compound, functional, result, measured
fcc Pt, PBE, bulk modulus K 250 GPa, bulk modulus = 278 GPa
rutile-type RuO2, r2SCAN+rVV10, electronic DOS in a window of about ±0.4 eV centered on the Fermi energy 0.602 states/eV per atom, -